As3Ga5NP (space group No. 1), P1 chemical order, 40% hetero-pairs
functional: DFT (PBEsol)
remark: doubtful: it relaxed to a cell whose proportions differ from the given one's by over 8%
atomic volume: 19.5 Å³/atom

tetragonal tungsten bronze K3Li2Nb5O15 (space group No. 127), (110) plane strained biaxially by -1.5%
functional: PET-OMat-S+D3(BJ) (machine-learned potential)
atomic volume: 12.8 Å³/atom

NbRu4Al (space group F-43m)
functional: r2SCAN meta-GGA
atomic volume: 15.1 Å³/atom

Al4As3Ga2Sb3 (space group No. 156)
functional: PET-OMAD-S+D3(BJ) (machine-learned potential)
atomic volume: 25.1 Å³/atom

HgMoO4 (space group No. 15)
functional: r2SCAN meta-GGA
atomic volume: 13.8 Å³/atom
observed: volume = 13.58 Å³/atom (diffraction)

C6GeSi5 (space group No. 115)
functional: PET-MAD-S 1.6 (machine-learned potential)
atomic volume: 10.6 Å³/atom

BaCuSi (space group No. 194)
functional: r2SCAN meta-GGA
atomic volume: 25.4 Å³/atom

SiH4 (space group C2/c)
functional: r²SCAN+D3(BJ)
remark: doubtful: two programs disagree under rev-vdW-DF2
atomic volume: 12.1 Å³/atom

NiAs-type IrSn, under 6 GPa
functional: SG4
atomic volume: 18.6 Å³/atom
observed: IrSn (P63/mmc) at ambient pressure: volume = 19.05 Å³/atom (diffraction)

Ge2TaTi2V (space group No. 71)
functional: r2SCAN meta-GGA
atomic volume: 15.9 Å³/atom

Cl6CrCs2In (space group No. 225)
functional: HSE06 hybrid DFT
remark: not the ground state
atomic volume: 31.4 Å³/atom

Co3Ni2Ru5 (space group No. 38), Amm2 chemical order, 40% hetero-pairs
functional: DFT (PBEsol)
atomic volume: 11.9 Å³/atom